Calculated properties

KLaTi2O6 (space group Fm-3m) by PBEsol (remark: without LO-TO splitting) → highest Γ-point phonon frequency 836 cm^-1
ordered SrHf0.5Zr0.5O3 (space group I4/m) by PBEsol (remark: without LO-TO splitting) → highest Γ-point phonon frequency 813 cm^-1
K3Cl2Br (space group I4/mmm) by PBE (remark: without LO-TO splitting) → highest Γ-point phonon frequency 136 cm^-1
CsH2PO4 (space group P21) by PBE (remark: without LO-TO splitting) → highest Γ-point phonon frequency 2737 cm^-1; vs experimental value: highest zone-centre phonon 2680 cm⁻¹ (80 K, Raman)
TiSiC2 (space group R3m), +0.8% uniaxial deformation along [0001] by PET-OMAD-S (machine-learned potential) (remark: without LO-TO splitting) → highest Γ-point phonon frequency 735 cm^-1
ordered Hf0.5Ti0.5S2 (space group P21/m) by PBEsol (remark: without LO-TO splitting) → highest Γ-point phonon frequency 357 cm^-1
RuNiSi2 (space group Pmc21) by PET-OMat-S (machine-learned potential) (remark: without LO-TO splitting) → highest Γ-point phonon frequency 432 cm^-1
MgZr2N3Br (space group P4/mmm) by PBEsol (remark: without LO-TO splitting) → highest Γ-point phonon frequency 665 cm^-1